Calculated properties

orthorhombic LiC (Immm) (ε_biax = +2.4% in the (001) plane) was studied in GGA-PBEsol, where its static dielectric constant ε0 equals 6.5.
A two-dimensional (2D) nanosheet of SnPtSe4 (uniaxial strain of -1.2% in the sheet plane, transverse to the shortest primitive vector) was studied in GGA-PBE, where its resulting in-plane strain in the transverse direction equals 0.245 %.
orthorhombic Cs4HFBr2 (Cmmm) was studied in GGA-PBE, where its V/N equals 38.2 A^3/atom.
cubic Ag3AsO4 (P-43n) was studied in MACE-MPA-0 (machine-learned potential), where its formation enthalpy equals -0.75 eV per atom. When it is measured, the formation enthalpy is -634.29 kJ/mol (298.15 K).
ZnSe (P63/mmc) was studied in PBE+D3(BJ), where its bulk modulus B0 equals 81 GPa. Experimentally, ZnSe (F-43m) has a bulk modulus of 59 GPa (polycrystal, 298 K).
trigonal In2Ga3AlSb6 (P3m1) was studied in SevenNet-l3i5 (machine-learned potential), where its V/N equals 32.2 A^3/atom.
rhombohedral HfZr2Nb2N5 (R3m) (8 GPa) was studied in GGA-PBE, where its V/N equals 11.2 A^3/atom.
Within GGA-PBE, orthorhombic MoTi2VO8 (Cmm2) is found to have a DOS within ~0.4 eV of EF of 0.380 states/eV per atom, a spin polarization near the Fermi level of 69.84 % and a largest local magnetic moment (spin contribution) of 1.399 Bohr magnetons.
tetragonal BaNi2As2 (I4/mmm) (6 GPa) was studied in GGA-PBE, where its calculated band gap Eg equals 0.00 eV. In the lab, BaNi2As2 (I4/mmm) at ambient pressure shows a band gap of 0 eV (metallic, no gap).
hexagonal WMoTe4 (P-6m2) (under biaxial strain of -2.25% in the (0001) plane, other dimensions fixed) was studied in rev-vdW-DF2, where its mean nearest-neighbour (NN) spacing equals 2.720 angstrom, its shortest bond length from Te to its first coordination sphere equals 2.716 angstrom and its distance from tellurium to the furthest atom in its first coordination sphere equals 2.723 angstrom.
IrCo4Ni2 (Cm) (+3.6% shear strain between [100] and [010]) was studied in PET-OMat-S (machine-learned potential), where its strain energy Es equals 3.610 meV per atom and its τ_shear equals 2.792 GPa.
Within SCAN, HfGe2SiO8 (Pmmm) is found to have a calculated minimum direct energy gap of 1.960 eV.
Within r2SCAN+rVV10, tetragonal PbSnO2 (P4mm) is found to have a V/N of 18.3 A^3/atom.
Within r²SCAN, orthorhombic TiNi (Cmcm) (lattice fixed to that of ZrNi) is found to have a mean nearest-neighbour (NN) spacing of 2.626 angstrom and an average distance from the Ti site to its 7 nearest neighbors of 2.697 angstrom.
Cs2AgBiBr6 (Fm-3m) (-1.6% biaxial strain in the (001) plane) was studied in GGA-PBEsol, where its strain energy Es equals 3.202 meV per atom and its average in-plane stress (σxx + σyy)/2 (tensile > 0) equals -0.941 GPa.
cubic Pd2SiO4 (Fd-3m) was studied in GGA-PBEsol, where its DOS within ~0.4 eV of EF equals 1.033 states/eV per atom.
Within r2SCAN+D3(BJ)-ATM, zinc-blende AlP is found to have a static dielectric constant ε0 of 9.4. As measured, AlP (F-43m) has a static permittivity of 9.8 (300 K).
Within PET-OMat-S (machine-learned potential), rhombohedral InAlN2 (R-3m) (remark: without LO-TO splitting) is found to have a highest optical phonon frequency at Γ of 584 1/cm.
tetragonal Pt8In2Te (P4/mmm) was studied in MACE-MPA-0 (machine-learned potential), where its elastic tensor component C44 equals 48.52 GPa.
trigonal Ge3Sn (P3m1) was studied in LDA+SOC, where its DOS within ~0.2 eV of EF equals 0.103 states/eV per atom.
tetragonal Fe6PtNi5 (P4/mmm) was studied in EAM (force field) (remark: without LO-TO splitting), where its highest optical phonon frequency at Γ equals 298 1/cm.
A two-dimensional (2D) nanosheet of In2TeSe was studied in r²SCAN (remark: doubtful), where its ionization potential (IP) equals 5.67 eV.
Within GGA-PBEsol, a sheet of TbLaTe6 (-0.8% biaxial strain in its plane) is found to have a DOS within ~0.2 eV of EF of 0.916 states/eV per atom, a spin polarization near the Fermi level of -75.56 %, a largest local magnetic moment (spin contribution) of 5.872 Bohr magnetons, a strain energy Es of 1.727 meV per atom and an average in-plane stress (tensile positive) of -1.642 N/m.
Within PET-OMAD-S (machine-learned potential), K2TaVO6 (Fm-3m) (on the lattice of K2TaNbO6) is found to have an arithmetic mean of the Voigt and Reuss shear moduli of 81.43 GPa, a Young's modulus E in the Hill approximation of 201.7 GPa, an elastic tensor component C11 of 212.1 GPa, an elastic tensor component C12 of 86.98 GPa, an elastic tensor component C44 of 97.14 GPa and a VRH Poisson's ratio of 0.239.